DFT results

Compound & Space group & Case & Method & Remark & Result & lab value \\
\hline
PbCd2SSe2 & P-3m1, #164 & +1.2% (0001) biaxial strain & DFT-PBE & - & a-axis length 4.155 Å; c 9.987 Å; mass density 6.919 g/cm^3; average nearest-neighbor distance 2.883 Å; d_min(S–first shell) 2.830 Å; longest S–X distance (X = first-shell neighbor) 2.830 Å & - \\
TaNbC2 & P-6m2 & at 5 GPa, started as P-6m2 & DFT-PBE & - & a-axis length 3.678 Å; c 4.406 Å; mass density 9.581 g/cm^3; average nearest-neighbor distance 2.124 Å; minimum nearest-neighbour distance for Nb 2.124 Å & - \\
ordered Ta0.5Nb0.5P & Pmm2, #25 & uniaxially strained by +0.5% along [100] & DFT-PBEsol & - & a-axis length 3.302 Å; lattice constant b 3.313 Å; c 5.685 Å; mass density 8.966 g/cm^3; average nearest-neighbor distance 2.519 Å; d_min(P–first shell) 2.518 Å & - \\
ZrSn2PtSe8 & C2/m, #12 & - & DFT-r2SCAN & - & a-axis length 13.13 Å; lattice constant b 7.734 Å; c 7.471 Å; mass density 6.098 g/cm^3; average nearest-neighbor distance 2.602 Å; conventional-cell β 124.0 degrees & - \\
FeCo2WO6 & P1, #1 & - & PBE+U & - & a-axis length 5.160 Å; lattice constant b 5.206 Å; c 5.562 Å & - \\
MoAg & Cmmm, #65 & - & DFT-PBEsol & - & a-axis length 3.350 Å; lattice constant b 4.063 Å; c 4.635 Å; mass density 10.73 g/cm^3; average nearest-neighbor distance 2.633 Å; d_min(Ag–first shell) 2.633 Å & - \\
Fe3TlTe3 & P63/m & - & DFT-PBEsol & - & a-axis length 9.186 Å; c 4.146 Å; mass density 8.274 g/cm^3; average nearest-neighbor distance 2.670 Å; d_min(Tl–first shell) 3.389 Å; longest Tl–X distance (X = first-shell neighbor) 3.462 Å & a = 9.35, c = 4.223 Å (diffraction) \\
Ga2AlAs3 & P3m1, #156 & -1.5% (0001) biaxial strain & DFT-PBEsol & - & a-axis length 3.963 Å; c 9.924 Å; mass density 4.812 g/cm^3; average nearest-neighbor distance 2.440 Å; d_min(Al–first shell) 2.437 Å; longest Al–X distance (X = first-shell neighbor) 2.460 Å & - \\
ordered Cd0.5Zn0.5O & R-3m, #166 & 12 GPa & DFT-PBEsol & - & a-axis length 3.082 Å; c 15.39 Å; mass density 8.258 g/cm^3; average nearest-neighbor distance 2.153 Å; mean bond length between the Cd site and its 6 nearest neighbours 2.284 Å & - \\
Ni3Cd3Te4 & Pm & - & DFT-PBEsol & - & a-axis length 6.383 Å; lattice constant b 3.997 Å; c 8.731 Å; mass density 7.687 g/cm^3; average nearest-neighbor distance 2.575 Å; conventional-cell β 96.88 degrees & - \\
ordered SrZr0.5Ti0.5O3 & Fm-3m, #225 & -2% (111) biaxial strain & DFT-r2SCAN & - & a-axis length 7.996 Å; mass density 5.336 g/cm^3; average nearest-neighbor distance 2.122 Å; d_min(O–first shell) 1.940 Å; longest O–X distance (X = first-shell neighbor) 2.058 Å; relative change in the (111) interplanar spacing 1.644 % & - \\
HfNb3Si3Ge & Pm, #6 & uniaxially strained by +1% along [010] & DFT-PBE & - & a-axis length 5.118 Å; lattice constant b 3.814 Å; c 6.681 Å; mass density 7.820 g/cm^3; average nearest-neighbor distance 2.556 Å; d_min(Ge–first shell) 2.546 Å & - \\
LiMn2O3 & C2/c, #15 & - & DFT-PBEsol & not the ground state & a-axis length 5.345 Å; lattice constant b 8.527 Å; c 9.790 Å; mass density 4.929 g/cm^3; average nearest-neighbor distance 1.989 Å; conventional-cell β 95.43 degrees & - \\
VMoSe2 & P-3m1 & - & DFT-PBE & doubtful & a-axis length 3.370 Å; c 6.634 Å; mass density 7.758 g/cm^3; average nearest-neighbor distance 2.534 Å & - \\
TaMoS4 & P-6m2, #187 & - & PBE+D3(BJ) & - & a-axis length 3.228 Å; c 11.99 Å; mass density 6.216 g/cm^3; average nearest-neighbor distance 2.434 Å; d_min(Ta–first shell) 2.452 Å; longest Ta–X distance (X = first-shell neighbor) 2.452 Å & - \\
In3GaSb4 & Amm2 & at 6 GPa & DFT-PBE & - & a-axis length 4.437 Å; lattice constant b 8.896 Å; c 12.56 Å; mass density 6.038 g/cm^3; average nearest-neighbor distance 2.681 Å; mean bond length between the Sb site and its 4 nearest neighbours 2.721 Å & - \\
TaWCN & R3m & -3% uniaxial strain along [0001] & DFT-PBEsol & - & a-axis length 3.145 Å; c 14.76 Å; mass density 15.40 g/cm^3; average nearest-neighbor distance 2.138 Å; d_min(C–first shell) 2.087 Å; longest C–X distance (X = first-shell neighbor) 2.162 Å & - \\
Zn2InFeO5 & P63/mmc & - & PBE+U & - & a-axis length 3.365 Å; c 22.85 Å & a = 3.309, c = 22.57 Å ((1,2)-type) \\
Ti2V2Si3Pd & Pm, #6 & - & DFT-r2SCAN & - & a-axis length 5.127 Å; lattice constant b 3.600 Å; c 6.328 Å; mass density 5.531 g/cm^3; average nearest-neighbor distance 2.459 Å; conventional-cell β 93.53 degrees & - \\
Lu2Si2O7 & C2/m & - & DFT-PBEsol & - & a-axis length 6.736 Å; lattice constant b 8.820 Å; c 4.734 Å; mass density 6.256 g/cm^3; average nearest-neighbor distance 1.736 Å; conventional-cell β 102.1 degrees & a = 6.762, b = 8.835, c = 4.711 Å (293 K, X-ray diffraction, on the paper's own axes), density = 6.23 g/cm³ (thortveitite type, monoclinic) \\
ordered NaMnAs0.5Sb0.5 & P4mm, #99 & - & DFT-PBEsol & - & a-axis length 4.162 Å; c 7.242 Å; mass density 4.666 g/cm^3; average nearest-neighbor distance 2.733 Å; d_min(As–first shell) 2.502 Å; longest As–X distance (X = first-shell neighbor) 2.502 Å & - \\
ordered Mg0.5Zn0.5 & Pm-3m, #221 & - & DFT-PBEsol & - & a-axis length 3.256 Å; mass density 4.316 g/cm^3; average nearest-neighbor distance 2.819 Å; d_min(Mg–first shell) 2.819 Å; longest Mg–X distance (X = first-shell neighbor) 2.819 Å & - \\
ordered MgS0.25Se0.25Te0.5 & Pm, #6 & 1.5 GPa & DFT-PBE & - & a-axis length 6.014 Å; lattice constant b 4.317 Å; c 8.715 Å; mass density 3.401 g/cm^3; average nearest-neighbor distance 2.563 Å; mean bond length between the Mg site and its 4 nearest neighbours 2.647 Å & - \\
SrLuAl4Ge4 & P2/m, #10 & +0.8% (001) biaxial strain & DFT-PBE & - & a-axis length 6.976 Å; lattice constant b 4.298 Å; c 7.406 Å; mass density 4.943 g/cm^3; average nearest-neighbor distance 2.656 Å; d_min(Al–first shell) 2.542 Å & - \\
CoNi3Si8 & Pmmm & - & DFT-PBEsol & - & a-axis length 3.794 Å; lattice constant b 5.341 Å; c 7.583 Å; mass density 4.969 g/cm^3; average nearest-neighbor distance 2.304 Å; d_min(Co–first shell) 2.293 Å & - \\
1:2 ordered perovskite Ba3MgNb2O9 & - & - & DFT-r2SCAN & - & a-axis length 5.782 Å; c 7.096 Å; mass density 6.192 g/cm^3; average nearest-neighbor distance 2.165 Å; d_min(O–first shell) 1.925 Å; longest O–X distance (X = first-shell neighbor) 2.117 Å & a = 5.77, c = 7.08 Å (hexagonal perovskite, ceramic, X-ray diffraction), density = 6.211 g/cm³ (perovskite, theoretical density from lattice constants) \\
ordered Mg0.5Cd0.5Te & R3m, #160 & - & DFT-PBEsol & - & a-axis length 4.578 Å; c 22.34 Å; mass density 4.814 g/cm^3; average nearest-neighbor distance 2.794 Å; d_min(Te–first shell) 2.788 Å; longest Te–X distance (X = first-shell neighbor) 2.813 Å & - \\
ordered ScIn0.5Ga0.5S3 & Cm, #8 & - & DFT-PBEsol & - & a-axis length 13.08 Å; lattice constant b 3.746 Å; c 9.043 Å; mass density 3.676 g/cm^3; average nearest-neighbor distance 2.394 Å; conventional-cell β 107.8 degrees & - \\
4H-GeC & - & - & DFT-r2SCAN & - & a-axis length 3.228 Å; c 10.58 Å; mass density 5.889 g/cm^3; average nearest-neighbor distance 1.977 Å; d_min(C–first shell) 1.977 Å; longest C–X distance (X = first-shell neighbor) 1.989 Å & - \\
L10 NiFe & P4/mmm, #123 & - & DFT-PBEsol & - & a-axis length 2.473 Å; c 3.524 Å; mass density 8.825 g/cm^3; average nearest-neighbor distance 2.473 Å; d_min(Fe–first shell) 2.473 Å; longest Fe–X distance (X = first-shell neighbor) 2.483 Å & a = 2.533, c = 3.582 Å (tetrataenite, X-ray diffraction); NiFe (tetrataenite, P4/mmm): density = 8.28 g/cm³ \\
Sc2In3AlN6 & Pmm2 & - & DFT-PBEsol & - & a-axis length 3.173 Å; lattice constant b 4.543 Å; c 9.552 Å; mass density 6.578 g/cm^3; average nearest-neighbor distance 2.200 Å; d_min(Sc–first shell) 2.154 Å & - \\
CsFe2SiAs & I4mm & spins alternating (001) planes & DFT-PBEsol & - & a-axis length 3.670 Å; mass density 5.531 g/cm^3; average nearest-neighbor distance 2.552 Å & - \\